First-principles data

formula & symmetry & case & observed & method & remark & result \\
\hline
SbTe & No. 164 & - & - & LDA & - & elastic constant C44 43.93 GPa \\
W3Ti2HfN6 & No. 156 & - & - & PET-OMat-S (machine-learned potential) & - & elastic constant C44 207.3 GPa; Poisson's ratio (Hill) 0.250; speed of sound (longitudinal, polycrystalline) 6.762 km s⁻¹; transverse elastic wave velocity in the polycrystal 3.903 km s⁻¹; elastic Debye temperature θD 592.3 K \\
Cu & Fm-3m & - & C44 75 GPa (single crystal, 300 K), Poisson's ratio 0.34 (polycrystal, 295 K), longitudinal speed of sound 4600 m/s, or 4.6 km/s (293 K), transverse speed of sound 2325 m/s (fcc), Debye temperature 315 K (fcc) & PBE & - & elastic constant C44 74.13 GPa; Poisson's ratio (Hill) 0.340; speed of sound (longitudinal, polycrystalline) 4.780 km s⁻¹; transverse elastic wave velocity in the polycrystal 2.352 km s⁻¹; elastic Debye temperature θD 341.6 K \\
ordered In0.5Ga0.5Sb & No. 156 & - & - & PBE & doubtful & elastic constant C44 18.63 GPa; Poisson's ratio (Hill) 0.261; empirical Vickers hardness estimate 3.408 GPa; speed of sound (longitudinal, polycrystalline) 3.612 km s⁻¹; transverse elastic wave velocity in the polycrystal 2.055 km s⁻¹; elastic Debye temperature θD 211.5 K \\
Y2GaInN4 & No. 111 & - & - & SevenNet-l3i5+D3(BJ) (machine-learned potential) & - & elastic constant C44 38.88 GPa \\
NaAu2N & P4/mmm & - & - & RPBE & doubtful & elastic constant C44 7.43 GPa; Poisson's ratio (Hill) 0.341 \\
ordered Sn0.625Si0.375 & No. 156 & - & - & PET-OMAD-S (machine-learned potential) & - & elastic constant C44 18.54 GPa \\
hexagonal-diamond Ge & P63/mmc & - & Ge (Fd-3m): Poisson's ratio 0.207 (isotropic average of measured elastic constants), longitudinal speed of sound 5.18 km/s (293 K), transverse speed of sound 3.1 km/s (293 K); Ge (diamond, Fd-3m): Knoop hardness 780 kgf/mm² (300 K); Ge (phase not stated): Debye temperature 374 K (listed as high-temperature value) & PET-OMAD-S (machine-learned potential) & - & elastic constant C44 36.91 GPa; Poisson's ratio (Hill) 0.217; empirical Vickers hardness estimate 6.331 GPa; speed of sound (longitudinal, polycrystalline) 4.681 km s⁻¹; transverse elastic wave velocity in the polycrystal 2.813 km s⁻¹; elastic Debye temperature θD 326.9 K \\
PbSrGe2O6 & P4/mmm & on the lattice of BaSrGe2O6 & - & SevenNet-0 (machine-learned potential) & - & elastic constant C44 107.4 GPa \\
Zn5Cd2S6Se & No. 160 & - & - & Stillinger-Weber (force field) & - & elastic constant C44 27.94 GPa \\
AlGa2Sb3 & No. 119 & - & - & SevenNet-l3i5 (machine-learned potential) & - & elastic constant C44 20.99 GPa; Poisson's ratio (Hill) 0.271; empirical Vickers hardness estimate 2.578 GPa; speed of sound (longitudinal, polycrystalline) 3.312 km s⁻¹; transverse elastic wave velocity in the polycrystal 1.858 km s⁻¹; elastic Debye temperature θD 198.7 K \\
HfSrS3 & No. 221 & - & - & LAK & - & elastic constant C44 33.58 GPa; Poisson's ratio (Hill) 0.281; speed of sound (longitudinal, polycrystalline) 5.349 km s⁻¹; transverse elastic wave velocity in the polycrystal 2.954 km s⁻¹; elastic Debye temperature θD 336.2 K \\
VNbCSi & R3m & - & - & MACE-MPA-0 (machine-learned potential) & - & elastic constant C44 60.34 GPa; Poisson's ratio (Hill) 0.334; speed of sound (longitudinal, polycrystalline) 6.709 km s⁻¹; transverse elastic wave velocity in the polycrystal 3.352 km s⁻¹; elastic Debye temperature θD 475.4 K \\
Pb2NbTiO6 & P4mm & - & - & MACE-MPA-0 (machine-learned potential) & - & elastic constant C44 17.98 GPa \\
GeSnSe4 & P-3m1 & - & - & PBE+D3(BJ) & - & elastic constant C44 10.48 GPa; Poisson's ratio (Hill) 0.285 \\
MgCuGaAl3O8 & R3m & - & - & MACE-MPA-0 (machine-learned potential) & - & elastic constant C44 65.08 GPa \\
rock-salt ScS & Fm-3m & - & - & optB88-vdW & - & elastic constant C44 36.02 GPa; Poisson's ratio (Hill) 0.265; speed of sound (longitudinal, polycrystalline) 7.090 km s⁻¹; transverse elastic wave velocity in the polycrystal 4.007 km s⁻¹; elastic Debye temperature θD 508.1 K \\
ZnCu & No. 221 & using the AuZn cell parameters & unstrained ZnCu (Pm-3m): C44 82.4 GPa (single crystal), Poisson's ratio 0.356 (298 K, adiabatic, Hill average of single-crystal elastic constants, ultrasonic) & WC & - & elastic constant C44 37.09 GPa; Poisson's ratio (Hill) 0.326 \\
Cu3AgTi2 & No. 156 & - & - & SevenNet-0 (machine-learned potential) & - & elastic constant C44 28.54 GPa; Poisson's ratio (Hill) 0.452 \\
Co6WAl & No. 187 & - & - & PET-OMat-S (machine-learned potential) & - & elastic constant C44 76.96 GPa \\
chalcopyrite GaAgTe2 & - & - & longitudinal speed of sound 2.99 km/s, Debye temperature 182 K (calorimetric, low-temperature heat capacity) & PET-OMat-S (machine-learned potential) & - & elastic constant C44 21.48 GPa; Poisson's ratio (Hill) 0.325; speed of sound (longitudinal, polycrystalline) 3.281 km s⁻¹; transverse elastic wave velocity in the polycrystal 1.669 km s⁻¹; elastic Debye temperature θD 175.9 K \\
Zn2LiAu & No. 225 & - & - & PBE & - & elastic constant C44 61.57 GPa; Poisson's ratio (Hill) 0.369 \\
Nb2TiCN2 & No. 156 & - & - & SevenNet-l3i5 (machine-learned potential) & - & elastic constant C44 143.8 GPa; Poisson's ratio (Hill) 0.304; speed of sound (longitudinal, polycrystalline) 7.724 km s⁻¹; transverse elastic wave velocity in the polycrystal 4.097 km s⁻¹; elastic Debye temperature θD 618.7 K \\
wurtzite InSb & - & - & InSb (F-43m): Knoop hardness 2.2 GPa, longitudinal speed of sound 3.59 km/s (293 K), transverse speed of sound 1.91 km/s (293 K); InSb (sphalerite, F-43m): Poisson's ratio 0.27; InSb (zincblende, F-43m): Debye temperature 202.5 K (from elastic constants, referred to 0 K) & PET-OMat-S+D3(BJ) (machine-learned potential) & - & elastic constant C44 13.55 GPa; Poisson's ratio (Hill) 0.307; empirical Vickers hardness estimate 2.520 GPa; speed of sound (longitudinal, polycrystalline) 3.274 km s⁻¹; transverse elastic wave velocity in the polycrystal 1.728 km s⁻¹; elastic Debye temperature θD 175.6 K \\
CuPtSb & F-43m & - & - & r2SCAN & - & elastic constant C44 15.75 GPa; Poisson's ratio (Hill) 0.468; speed of sound (longitudinal, polycrystalline) 3.607 km s⁻¹; transverse elastic wave velocity in the polycrystal 0.880 km s⁻¹; elastic Debye temperature θD 112.5 K \\
NiPdGeSi & No. 99 & - & - & PET-OMat-S (machine-learned potential) & - & elastic constant C44 65.97 GPa; Poisson's ratio (Hill) 0.359 \\
Ag7InO4 & No. 166 & - & - & MACE-MPA-0 (machine-learned potential) & doubtful: it relaxed to a cell whose proportions differ from the given one's by over 8% & elastic constant C44 1.40 GPa; Poisson's ratio (Hill) 0.487; speed of sound (longitudinal, polycrystalline) 2.396 km s⁻¹; transverse elastic wave velocity in the polycrystal 0.383 km s⁻¹; elastic Debye temperature θD 48.83 K \\
rock-salt HfN & - & - & C44 150 GPa (rock salt), Poisson's ratio 0.25 (cubic), Debye temperature 421 K (B1, calorimetric, computed per mole of metal atoms only, low-temperature specific heat) & LAK & - & elastic constant C44 125.4 GPa; Poisson's ratio (Hill) 0.255; speed of sound (longitudinal, polycrystalline) 6.024 km s⁻¹; transverse elastic wave velocity in the polycrystal 3.457 km s⁻¹; elastic Debye temperature θD 502.6 K \\
PbSn2Ca & No. 123 & - & - & PET-OMat-S (machine-learned potential) & - & elastic constant C44 19.82 GPa; Poisson's ratio (Hill) 0.303; speed of sound (longitudinal, polycrystalline) 3.077 km s⁻¹; transverse elastic wave velocity in the polycrystal 1.635 km s⁻¹; elastic Debye temperature θD 178.6 K \\
NbTiHfN3 & No. 156 & - & - & PET-MAD-S 1.6 (machine-learned potential) & - & elastic constant C44 174.5 GPa; Poisson's ratio (Hill) 0.266; speed of sound (longitudinal, polycrystalline) 6.522 km s⁻¹; transverse elastic wave velocity in the polycrystal 3.681 km s⁻¹; elastic Debye temperature θD 553.2 K \\
MoCrO6 & No. 123 & - & - & PET-OMat-S (machine-learned potential) & - & elastic constant C44 57.54 GPa; Poisson's ratio (Hill) 0.205; speed of sound (longitudinal, polycrystalline) 7.771 km s⁻¹; transverse elastic wave velocity in the polycrystal 4.733 km s⁻¹; elastic Debye temperature θD 654.9 K \\
ordered HgS0.6Se0.4 & No. 119 & - & - & r2SCAN & - & elastic constant C44 21.15 GPa; Poisson's ratio (Hill) 0.383; speed of sound (longitudinal, polycrystalline) 3.107 km s⁻¹; transverse elastic wave velocity in the polycrystal 1.352 km s⁻¹; elastic Debye temperature θD 150.8 K \\